{"formula": "Pb₂Cu₂ScCa", "sg": "P-3m1", "xc": "r2SCAN-L", "V/N [Å^3/atom]": 22.3}
{"formula": "AlGa₂In₂As₅", "sg": "I-4m2", "xc": "PET-OMAD-S (machine-learned potential)", "V/N [Å^3/atom]": 24.9}
{"formula": "CdGe₂Cl₆", "sg": "C2/m", "xc": "SCAN+rVV10", "V/N [Å^3/atom]": 24.8}
{"formula": "Zn₂Ag₃La", "sg": "P6/mmm", "xc": "r2SCAN", "V/N [Å^3/atom]": 20.0}
{"formula": "Pt3Au2Cu", "sg": "P-3m1", "case": "-1% uniaxial strain along [1-100]", "xc": "SevenNet-l3i5 (machine-learned potential)", "V/N [Å^3/atom]": 15.8}
{"formula": "Si (silicon)", "sg": "Ia-3", "xc": "GFN1-xTB (tight binding)", "V/N [Å^3/atom]": 20.2, "expt.": "volume = 18.26 Å³/atom (diffraction)"}
{"formula": "In₃GaSb₃As", "sg": "Pmm2", "xc": "PBEsol", "V/N [Å^3/atom]": 31.4}
{"formula": "K₃BAsP", "sg": "Cc", "xc": "r2SCAN+D3(BJ)-ATM", "V/N [Å^3/atom]": 29.3}
{"formula": "Mg4Cu3In", "sg": "P4/mmm", "xc": "PBEsol", "V/N [Å^3/atom]": 16.7}
{"formula": "Mg₂Sr₃BaP₄", "sg": "Cm", "xc": "MACE-MPA-0 (machine-learned potential)", "V/N [Å^3/atom]": 27.8}
{"formula": "ZnCdCaO₃", "sg": "P2₁/m", "xc": "r2SCAN", "V/N [Å^3/atom]": 12.0}
{"formula": "MgCd2S2Se", "sg": "Imm2", "xc": "r2SCAN", "V/N [Å^3/atom]": 25.6}